{"compound": "hexagonal Be5Ti", "space_group": "P6/mmm", "method": "DFT (LDA)", "remark": "without LO-TO splitting", "top optical phonon [cm⁻¹]": 792}
{"compound": "tetragonal LaRh2B2O", "space_group": "I4/mmm", "system": "+3% shear strain between [110] and [001]", "method": "DFT-PBEsol", "remark": "without LO-TO splitting", "top optical phonon [cm⁻¹]": 665}
{"compound": "CaIn2Si2", "space_group": "P-3m1", "method": "PET-OMAD-S (machine-learned potential)", "remark": "without LO-TO splitting", "top optical phonon [cm⁻¹]": 283}
{"compound": "rhombohedral ZrS2", "space_group": "R-3m", "system": "at 1.5 GPa", "method": "HSE06+D3(BJ)", "remark": "without LO-TO splitting", "top optical phonon [cm⁻¹]": 348, "experiment": "ZrS2 (1T trigonal (phase I), P-3m1) at ambient pressure: highest zone-centre phonon = 332.7 cm⁻¹ (powder, Raman scattering)"}
{"compound": "monoclinic Al4N3P", "space_group": "Pm", "system": "-1.5% biaxial strain in the (001) plane", "method": "PET-OMAD-S (machine-learned potential)", "remark": "without LO-TO splitting", "top optical phonon [cm⁻¹]": 734}
{"compound": "tetragonal KAgTe", "space_group": "P4/nmm", "method": "DFT (r2SCAN)", "remark": "without LO-TO splitting", "top optical phonon [cm⁻¹]": 131}
{"compound": "tetragonal GdVO4", "space_group": "P4/nbm", "system": "-3% uniaxial strain along [110]", "method": "MACE-MPA-0+D3(BJ) (machine-learned potential)", "remark": "without LO-TO splitting", "top optical phonon [cm⁻¹]": 789, "experiment": "unstrained GdVO4 (I41/a): highest zone-centre phonon = 830 cm⁻¹ (Raman)"}
{"compound": "rhombohedral ordered In0.25Ga0.25Al0.5P", "space_group": "R3m", "method": "DFT-PBEsol", "remark": "without LO-TO splitting", "top optical phonon [cm⁻¹]": 441}